Computed values

NaAl5Ge [Cmcm] / r2SCAN+rVV10 / max. eigenvalue of the ωp tensor: 8.69 eV / largest minus smallest principal plasma frequency: 7.93 eV
TlKCl2 [P4/mmm] / r2SCAN+rVV10 (remark: without LO-TO splitting) / highest-frequency Γ mode without LO–TO splitting: 146 cm-1
Cd2Pt4Si [P4/mmm] / DFT (r2SCAN) / crystallographic density Dx: 15.01 g/cc / energy above the convex hull of competing phases: 33 meV atom⁻¹ / energy of cohesion: 4.75 eV/atom / DOS(EF): 0.25 per eV per atom
W3RbO9 [P6/mmm] / DFT (r2SCAN) / RMS Fermi velocity vF,rms: 8.04 10⁵ m/s
HgTiO3 [C2/m] / r2SCAN+D4 / frequency of the lowest-lying optical mode: 61 cm-1 / max. Gamma-point phonon frequency (incl. LO/TO splitting): 799 cm-1 / total bandwidth of hyperbolic dispersion: 501 cm-1 / lowest IR-active phonon frequency: 118 cm-1
AlCs2BS4 [Fddd] / DD-r2SCANH with spin-orbit coupling / DD-r2SCANH minimum direct gap minus fundamental gap: 0.13 eV
YCsTe2 [P6_3/mmc] / hybrid DFT (HSE06) / computed band gap: 2.0 eV
ZnYAsO [P4/nmm], temperature: 300 / DFT-PBEsol / four-phonon scattering fraction for heat-carrying phonons at 300 K (BTE, PBEsol): 8 % / PBEsol BTE phonon MFP at 50% thermal conductivity accumulation at 300 K: 12.9 nm
TiNaKO3 [Cmcm] / r2SCAN+rVV10 / net magnetic moment μ: 0.0 μB/atom
AgY2I2 [P-3m1] / DFT-PBE / crystallographic density Dx: 5.05 g/cc / energy above the convex hull of competing phases: 65 meV atom⁻¹ / energy of cohesion: 3.55 eV/atom / DOS(EF): 0.80 per eV per atom
ZnCdPt2 [Pmmm] / DFT (r2SCAN) / crystallographic density Dx: 15.06 g/cc / energy above the convex hull of competing phases: 37 meV atom⁻¹ / energy of cohesion: 3.96 eV/atom / DOS(EF): 0.21 per eV per atom
NdInS2 [R-3m], no spin / r2SCAN+rVV10 / volume: 27 Å3/atom
Au2SrNa [Fm-3m], wavelength: 633, thickness: 10 / PBEsol, from the optical spectrum / Drude plasma frequency: 4.91 eV
GaTlBa4 [P4/mmm] / DFT (r2SCAN) / crystallographic density Dx: 4.94 g/cc / energy of cohesion: 2.53 eV/atom
LaSrLiSe3 [Imm2] / r2SCAN+rVV10 / frequency of the lowest-lying optical mode: -32 cm-1 / max. Gamma-point phonon frequency (incl. LO/TO splitting): 240 cm-1
CuTiSb [P6_3/mmc] / DFT (r2SCAN) / maximum local moment m_max: 0.82 μ_B / saturation magnetization: 0.23 T / absolute value of the spin polarization at EF: 42 % / ferromagnetic stabilization energy relative to the lowest competing magnetic order: 33 meV per magnetic atom
glaserite-type V2TmK3O8 / DFT (r2SCAN) / volume: 16 Å3/atom [experimental value: volume 16.29 Å³/atom (293 K, diffraction)]
Sr3SbI3 [Pm-3m] / evGW0 / computed band gap: 2.7 eV
Cu5Ca [P6/mmm] / r2SCAN, for the best-conducting or the mean polarisation / lowest plasmon energy ħω_p (highest-conductivity or averaged polarization): 7.73 eV
MoScCN [P6_3mc] / DFT (r2SCAN) / E_f: -1.0 eV/atom
Sb2Se3 [P-3m1] / hybrid DFT (HSE06) / computed band gap: 0.8 eV [experimental value: Sb2Se3 (Pnma): band gap 1.2 eV (300 K)]
cubic strontium zirconium oxide [Pm-3m] / DFT (r2SCAN) / net magnetic moment μ: 0.0 μB/atom
LiSr2CuN2 [C2/m] / r2SCAN+rVV10 / E_f: -0.6 eV/atom
TaI2Br2 [Immm] / r2SCAN with independent particles and optB86b-vdW's gap / electronic contribution to the relative permittivity at the independent-particle level: 7.31
MgAg2Na2Te3 [P6_3mc] / the Wannier-Mott model (on r2SCAN's masses and permittivity) / Wannier-Mott exciton binding energy: 0.025 eV / a_exc (Wannier-Mott): 43.4 Å
TiPN3 [Amm2] / DFT (r2SCAN) / computed direct band gap: 0.89 eV
UB6 [Pm-3m] / DFT (r2SCAN) / volume: 10 Å3/atom
Li2Hg3 [P4/mbm] / DFT (r2SCAN) / E_f: -0.3 eV/atom
Ba2ZnCl6 [P-62m] / hybrid DFT (HSE06) / computed direct band gap: 5.44 eV
TlCsC4 [Immm] / r2SCAN+rVV10, for the best-conducting or the mean polarisation / lowest plasmon energy ħω_p (highest-conductivity or averaged polarization): 3.19 eV
BaSi2B2O8 [P321] / DFT (r2SCAN) / ion-clamped dielectric constant: 2.66 / frequency of the lowest-lying optical mode: 89 cm-1 / max. Gamma-point phonon frequency (incl. LO/TO splitting): 1431 cm-1 / Pekar factor 1/ε∞ − 1/ε_0: 0.243
BaGe3Te4 [R-3m] / r2SCAN+rVV10 with independent particles and HSE06's gap, where absorption reaches 1 per μm / threshold energy hν for an absorption coefficient of 1 per micron: 1.26 eV